1. GeSi2N4 (P21/m), (001) surface, 13.6 Å film: DFT-HSE06 electron affinity 3.96 eV
2. HfS2, sheet: optB86b-vdW electron affinity 5.96 eV
3. bismuth bromide (C2/m, #12), 2D sheet, 2 layers: PBE+D3(BJ) electron affinity 4.23 eV
4. (100)-oriented hafnium titanate surface (C2/m, #12), 5.0 Å film: DFT-PBEsol electron affinity 3.25 eV
5. (11-20)-oriented SnSi5 surface (P3m1, #156), 7.9 Å film, hydrogen-capped: HSEsol electron affinity 3.37 eV
6. (001)-oriented wolframite-type scandium niobate surface (P2/c, #13), 5.1 Å film: DFT-r2SCAN electron affinity 3.86 eV
7. HfPtS2Se2 (Pm), sheet, 1 layer: DFT-PBEsol (remark: doubtful) electron affinity 5.22 eV
8. (0001)-oriented alpha-lithium antimonide surface, 16.7 Å film: DFT-r2SCAN electron affinity 2.17 eV [measured: Li3Sb (hexagonal, P63/mmc): electron affinity = 2.9 eV (n-type photocathode)]
9. (100)-oriented beta-gallium oxide surface (C2/m, #12), 12.1 Å film: PBE+D3 electron affinity 5.05 eV [measured: electron affinity = 4 eV (single crystal, (100) face, photoemission spectroscopy)]
10. Hf2ZrS3Se3, neutral S-on-Se antisite (next to 1 Hf and 2 Zr) in a sheet, 27-atom cell: DFT-PBEsol electron affinity 5.17 eV
11. Sn2Pt2S7Se (Cm, #8), 2D sheet, 1 layer: PBE+D3(BJ) (remark: doubtful) electron affinity 4.69 eV
12. antimony telluride (R-3m, #166), 2D sheet, 3 layers: PBE+D3(BJ) electron affinity 4.31 eV
13. (100)-oriented Pb6S3SeTe2 surface (C2/m, #12), 6.6 Å film: DFT-PBE electron affinity 4.36 eV
14. (110)-oriented VNbO4 surface (I41md, #109), 9.4 Å film: DFT-HSE06 (remark: doubtful: this k-mesh is coarse for a metal) electron affinity 4.67 eV
15. (11-20)-oriented PbCdSeTe surface (R3m, #160), 6.4 Å film: DFT (LDA) electron affinity 3.60 eV
16. (110)-oriented chalcopyrite copper gallium diselenide surface, 7.8 Å film: DFT-PBE electron affinity 3.79 eV [measured: CuGaSe2 (I-42d): electron affinity = 4 eV]